Simulation summary

RbAuSe in #63, under biaxial strain of +3% in the (001) plane / HSE06@PBE / theoretical band gap: 2.6 eV
In3GaP4 in #215 / rSCAN / theoretical band gap: 1.3 eV; vs measured: In0.75Ga0.25P (P63mc): band gap = 1.6 eV (nanostructure, 10 K, photoluminescence assigned to band-to-band emission)
Ti3GeO8 in #65, under biaxial strain of +2.4% in the (010) plane / GFN1-xTB (tight binding) / theoretical band gap: 1.7 eV
LaLuAl2O6 in #155, uniaxial [0001] strain of +2% / HSE06@PBE / theoretical band gap: 7.1 eV
3C-gallium monophosphide / LDA / theoretical band gap: 1.4 eV; vs measured: band gap = 2.24 eV (300 K)
Mn6O in #162 / r²SCAN / theoretical band gap: 0.0 eV
Na3V6N11 in #100, uniaxial [100] strain of -2% / r²SCAN / theoretical band gap: 1.1 eV
IrCo2Ni in #187, at the lattice parameters of FeCo2Ni / r²SCAN / theoretical band gap: 0.0 eV
Ge2Bi2Te5 in #8, under biaxial strain of +1% in the (100) plane / PBE0@PBE (remark: doubtful: the step to a band edge, which was taken from another method's bands, may not hold here) / theoretical band gap: 1.2 eV
WMoO4 in #8, pressurized to 4 GPa / GW (G₀W₀@PBE) / theoretical band gap: 1.5 eV
A-lanthanum sesquioxide, uniaxial [1-100] strain of +1.5% / GW (G₀W₀@PBE) / theoretical band gap: 5.3 eV; vs measured: unstrained La2O3 (P-3m1): band gap = 5.7 eV
In2SeS, two-dimensional (2D) nanosheet / HSE / theoretical band gap: 2.7 eV